Simulation summary

According to r2SCAN+rVV10, ZnPbSSe [P-6m2] (remark: without LO-TO splitting) has a highest optical phonon frequency at Γ of 248 cm^-1.
At the PET-OMAD-S+D3(BJ) (machine-learned potential) level, CsRbLi2ZrSe4 [P2] (remark: without LO-TO splitting) shows a highest optical phonon frequency at Γ of 450 cm^-1.
According to r2SCAN meta-GGA, strontium hexafluoroplumbate (SrPbF6) [R-3] (with the lattice vectors of SrSnF6) (remark: without LO-TO splitting) has a highest optical phonon frequency at Γ of 554 cm^-1.
According to PET-OMat-S (machine-learned potential), Al2TaC3 [P-3m1] (with the lattice vectors of Zr2TaC3) (remark: without LO-TO splitting) has a highest optical phonon frequency at Γ of 514 cm^-1.
According to SevenNet-l3i5 (machine-learned potential), RbF2 [I4/mmm] (+1% [100] uniaxial strain) (remark: without LO-TO splitting) has a highest optical phonon frequency at Γ of 430 cm^-1.
At the DFT (PBEsol) level, Ta2W3Mo2 [R-3m] (remark: without LO-TO splitting) shows a highest optical phonon frequency at Γ of 247 cm^-1.
At the HSE06 hybrid DFT level, VRhSn [F-43m] (on the lattice of TaRhSn) (remark: without LO-TO splitting) shows a highest optical phonon frequency at Γ of 203 cm^-1.
According to DFT (PBEsol), AgInAt4 [I-4] (-0.8% biaxial strain in the (001) plane) (remark: without LO-TO splitting) has a highest optical phonon frequency at Γ of 150 cm^-1.
At the SOGGA level, ordered BeS0.5Se0.5 [P-4m2] (P = 4.5 GPa) (remark: without LO-TO splitting) shows a highest optical phonon frequency at Γ of 666 cm^-1.
As measured, BN (hexagonal, AA' stacking, P63/mmc) has a highest zone-centre phonon of 1366 cm⁻¹ (Raman spectroscopy). According to rev-vdW-DF2, boron nitride (BN) [P-6m2] (remark: without LO-TO splitting) has a highest optical phonon frequency at Γ of 1350 cm^-1.
According to DFT (PBEsol), MnMoN2 [P63/mmc] (remark: not the ground state; without LO-TO splitting) has a highest optical phonon frequency at Γ of 600 cm^-1.
At the DFT (PBEsol) level, Co6ZnGaGe4 [P6/mmm] (remark: without LO-TO splitting) shows a highest optical phonon frequency at Γ of 384 cm^-1.
At the DFT (PBEsol) level, Sr4Au4As3P [Imm2] (-1.5% biaxial strain in the (001) plane) (remark: without LO-TO splitting) shows a highest optical phonon frequency at Γ of 307 cm^-1.
According to r2SCAN meta-GGA, monocalcium aluminate (CaAl2O4) [P21/m] (+1.6% biaxial strain parallel to (001), zero out-of-plane strain) (remark: without LO-TO splitting) has a highest optical phonon frequency at Γ of 711 cm^-1.
At the r2SCAN meta-GGA level, ordered Cd0.25Zn0.75Se0.75Te0.25 [Cm] (ε = +3% along [001], all other strain components zero) (remark: without LO-TO splitting) shows a highest optical phonon frequency at Γ of 193 cm^-1.
According to r2SCAN meta-GGA, PbZn4SSe4 [R3m] (remark: without LO-TO splitting) has a highest optical phonon frequency at Γ of 290 cm^-1.
According to MACE-MPA-0+D3(BJ) (machine-learned potential), Sc2Br4ICl [Cm] (remark: without LO-TO splitting) has a highest optical phonon frequency at Γ of 305 cm^-1.
At the MACE-MPA-0 (machine-learned potential) level, ordered GaAs0.5Sb0.5 [P3m1] (ε = +2.4% along [11-20], all other strain components zero) (remark: without LO-TO splitting) shows a highest optical phonon frequency at Γ of 227 cm^-1.
According to SevenNet-0 (machine-learned potential), TaSi [Pnma] (ε = +1% along [001], all other strain components zero) (remark: without LO-TO splitting) has a highest optical phonon frequency at Γ of 372 cm^-1.
At the DFT (PBEsol) level, KInSTe [Cc] (remark: without LO-TO splitting) shows a highest optical phonon frequency at Γ of 327 cm^-1.
At the PET-MAD-S 1.6+D3(BJ) (machine-learned potential) level, ordered In0.5Ga0.5S0.5Se0.5 [P63mc] (remark: without LO-TO splitting) shows a highest optical phonon frequency at Γ of 311 cm^-1.
According to r2SCAN meta-GGA, InGa2N3 [P3m1] (on the lattice of InAl2N3) (remark: without LO-TO splitting) has a highest optical phonon frequency at Γ of 781 cm^-1.
According to r2SCAN meta-GGA, K2YO6I [Fm-3m] (biaxially strained by +2% in the (001) plane) (remark: without LO-TO splitting) has a highest optical phonon frequency at Γ of 770 cm^-1.
According to HSE06 hybrid DFT, GdSnAl3 [I4mm] (with the lattice vectors of GdGaAl3) (remark: without LO-TO splitting) has a highest optical phonon frequency at Γ of 416 cm^-1.
According to PET-OMat-S (machine-learned potential), MoCr5 [C2/m] (remark: without LO-TO splitting) has a highest optical phonon frequency at Γ of 330 cm^-1.
According to HSE06 hybrid DFT, Au2CdHfSe2Te2 [Fmm2] (with the lattice vectors of Ag2CdHfSe2Te2) (remark: without LO-TO splitting) has a highest optical phonon frequency at Γ of 215 cm^-1.
At the SevenNet-0 (machine-learned potential) level, D1a MoNi4 (+3% biaxial strain parallel to (001), zero out-of-plane strain) (remark: without LO-TO splitting) shows a highest optical phonon frequency at Γ of 215 cm^-1.
According to HSE06 hybrid DFT, ordered W2CSi0.5Ge0.5 [P-6m2] (remark: without LO-TO splitting) has a highest optical phonon frequency at Γ of 648 cm^-1.
According to rVV10, bromine monochloride (BrCl) [Cmcm] (biaxially strained by +1% in the (100) plane) (remark: doubtful: it relaxed to a cell whose proportions differ from the given one's by over 8%; without LO-TO splitting) has a highest optical phonon frequency at Γ of 257 cm^-1.
At the HSE06+D3(BJ) level, BrF5 [Cmc21] (remark: without LO-TO splitting) shows a highest optical phonon frequency at Γ of 713 cm^-1.
At the PET-OMAD-S+D3(BJ) (machine-learned potential) level, calcium thioaluminate (CaAl2S4) [R-3m] (under +4.5% shear between [1-100] and [0001]) (remark: without LO-TO splitting) shows a highest optical phonon frequency at Γ of 588 cm^-1.
At the r2SCAN meta-GGA level, RbKPtF6 [P312] (remark: without LO-TO splitting) shows a highest optical phonon frequency at Γ of 583 cm^-1.